First-principles data

| crystal | space group | system | lab value | method | remark | computed band gap [eV] |
|---|---|---|---|---|---|---|
| PdAu2Cu2Zn2 | C2/m | (001) face, slab thickness = 6.3 Å | - | r2SCAN | - | 0.00 |
| TiCoNi2Si2 | P21/m | (100) face, slab thickness = 11.4 Å | - | HSE06 | - | 0.00 |
| Sr4Nb3SbO14 | Cm | - | - | HSE06 | - | 3.85 |
| Zr3NbGa2C2 | P3m1 | (11-20) face, slab thickness = 8.1 Å | - | r2SCAN | - | 0.00 |
| yttrium selenide fluoride (YSeF) | P63/mmc | (11-20) face, slab thickness = 9.9 Å | - | HISS | - | 3.56 |
| copper indium ditelluride (CuInTe2) | Pmn21 | (100) face, slab thickness = 6.6 Å | bulk CuInTe2 (I-42d): band gap = 1.06 eV | GW (G0W0@PBE) | - | 1.27 |
| In3Ga3NP4As | P1 | - | - | B3PW91 | - | 1.48 |
| TaMo2 | Fd-3m | - | - | r2SCAN+SOC | - | 0.00 |
| La4AuBr5 | C2/m | - | - | HSE06 | - | 0.00 |
| Ag2Pd4Al | P1 | - | - | r2SCAN-L | - | 0.00 |
| Sn2GeTe3Se | Cm | - | - | HISS+SOC | - | 0.00 |
| MgCd4SeTe4 | Cm | (010) face, slab thickness = 6.8 Å | - | PBEsol | - | 1.66 |
| CdZn3Se2Te2 | Cm | - | - | HISS | - | 1.85 |
| Y3PdZn2 | P4/mmm | (110) face, slab thickness = 5.0 Å | - | SG4 | - | 0.00 |
| HgGeS | P3m1 | (11-20) face, slab thickness = 5.3 Å | - | HSE06 | - | 1.69 |
| MgTaNi2 | P4/mmm | (110) face, slab thickness = 8.7 Å | - | HSE06 | - | 0.00 |
| LaScI2Br2 | Pm | - | - | vdW-DF-C09 | - | 0.00 |
| HfIrCoIn | F-43m | - | - | HSEsol | - | 0.00 |
| AlBiO4 | Cmmm | (100) face, slab thickness = 6.5 Å | - | vdW-DF3-opt2 | doubtful: the gap is so narrow that the bands may be crossed or inverted | 0.13 |
| Ag8Ge | - | (100) film, about 9 Å thick, with Li for the outermost Ag | - | HSE06 | - | 0.00 |
| ScAgTe2 | R3m | (11-20) face, slab thickness = 4.2 Å | - | HSE06 | - | 2.35 |
| Ca2Pd6Sb | C2/m | (110) face, slab thickness = 9.7 Å | - | r2SCAN+D3(BJ)+SOC | - | 0.00 |
| ZrTiAs | I4/mmm | (100) face, slab thickness = 7.5 Å | - | r2SCAN+SOC | - | 0.00 |
| BaSrPdGa | R3m | (11-20) surface, 6.7 Å film | - | r2SCAN | - | 0.00 |
| Ba2AgB2S6 | C2/m | - | - | HSE06 | - | 0.00 |
| SrRh2SiGe | P4/nmm | (110) face, slab thickness = 8.5 Å | - | r2SCAN | - | 0.00 |
| Y2Co2Ga | Cmmm | (100) face, slab thickness = 3.7 Å | - | PBEsol+DMFT | - | 0.00 |
| Co10NiPtAl4 | Imm2 | - | - | WC | - | 0.00 |
| Pb2Sn2SeTe3 | C2/m | (100) face, slab thickness = 14.5 Å | - | HSE06 | - | 1.14 |
| Ba4CaAg | P4/mmm | (110) surface, 5.8 Å film | - | WC | - | 0.00 |
| BaSrCdPBi | Cmc21 | (110) face, slab thickness = 13.3 Å | - | HSE06 | - | 0.95 |
| BaSbAs | P21/m | (010) surface, 10.7 Å film | - | HISS | - | 0.00 |